First-principles data

[DFT (PBEsol)] CuRu9Fe2 (#123): V/N = 12.7 Å³/atom
[CHGNet 0.3.0 (machine-learned potential)] Co8Mn4VTa3 (#221): V/N = 12.7 Å³/atom
[r2SCAN meta-GGA] SnPt5Sb (#123), pressurized to 3 GPa: V/N = 17.4 Å³/atom
[HSE06 hybrid DFT] Ag2NiAu (P4/mmm): V/N = 15.8 Å³/atom
[r2SCANh] Sr2HFBr2 (P-4m2): V/N = 21.8 Å³/atom
[DFT (PBEsol)] Co2RhZnC (#123): V/N = 10.9 Å³/atom
[MACE-MPA-0 (machine-learned potential)] ZnV2O4 (I41/amd), +2% biaxial strain in the (100) plane: V/N = 11.5 Å³/atom [measured: unstrained ZnV2O4 (Fd-3m): volume = 10.62 Å³/atom (diffraction)]
[MACE-MPA-0 (machine-learned potential)] In3Ca7O2 (#65): V/N = 24.3 Å³/atom
[DFT (PBEsol)] MnCdSe2 (#8), -0.8% (001) biaxial strain: V/N = 25.6 Å³/atom
[r2SCAN meta-GGA] Pd8Fe (#139): V/N = 14.7 Å³/atom
[MACE-MPA-0 (machine-learned potential)] BiSc2LiO6 (#146), R3 atomic arrangement with 100% mixed pairs: V/N = 12.6 Å³/atom
[r2SCAN-L] Pt4YBa (#216): V/N = 20.3 Å³/atom
[r2SCAN meta-GGA] Ir3Pt5Co2Si5 (#160): V/N = 15.4 Å³/atom
[DFT (PBEsol)] YGdAs2 (#166): V/N = 24.1 Å³/atom
[HISS] Mo4AuGeC2 (P-6m2), -0.8% uniaxial strain along [11-20]: V/N = 13.2 Å³/atom
[DFT (PBEsol)] orthorhombic VCaO3 (#62), pressurized to 2 GPa (remark: doubtful): V/N = 10.4 Å³/atom